Calculations on BaSrZr2O6 (P4/mmm) (+3.6% biaxial strain in the (001) plane, other dimensions held) with PBE0@PBE yield a computed smallest direct gap of 5.909 eV. With rev-vdW-DF2, we obtain for Ge₂NBr (#31) (remark: doubtful) a hole mass (harmonic mean over directions) of 0.830 m_e. With PBE, we obtain for CaF2 (Fm-3m) a volume of 14.1 Å³ per atom. In experiments on it, the volume is 13.59 Å³/atom (diffraction). Calculations on marcasite-type ruthenium diantimonide with PBEsol yield a volume of 21.0 Å³ per atom. Experimentally, RuSb2 (Pnnm) has a volume of 21.05 Å³/atom (diffraction). Calculations on SiSn (F-43m) with MACE-MPA-0 (machine-learned potential) yield a volume of 27.3 Å³ per atom. Calculations on ordered Ge₀.₂₅Si₀.₇₅O₂ (#12) with PBEsol yield a lowest optical phonon at the zone centre (negative if imaginary) of 199.4 cm⁻¹, a mean electronic relative permittivity of 3.697 and a long-wavelength refractive index (mean over directions) of 1.923. Calculations on GeSi₂ (#119) (under uniaxial strain of +1% in the [001] direction) with PET-OMAD-S (machine-learned potential) yield a volume of 20.9 Å³ per atom. With PBEsol, we obtain for BeInN (#64) a bulk modulus of 82 GPa. With r²SCAN, we obtain for InSc₂ (#194) a density of states within about 0.2 eV of the Fermi level of 1.367 states/eV per atom. Calculations on TaMoN (P3m1) with LDA yield a formation energy of -0.87 eV per atom. Calculations on WO₃ (tungsten trioxide) (#221) ((001) biaxial strain, ε = +0.5%) with PBEsol (remark: doubtful) yield a lowest optical phonon at the zone centre (negative if imaginary) of -314.5 cm⁻¹. Calculations on InSc₂YN₄ (#166) (under uniaxial strain of -1.2% in the [0001] direction) with PET-MAD-S 1.6+D3(BJ) (machine-learned potential) yield an energy relative to the unstrained cell of 1.802 meV/atom and a uniaxial stress, positive in tension of -4.037 GPa.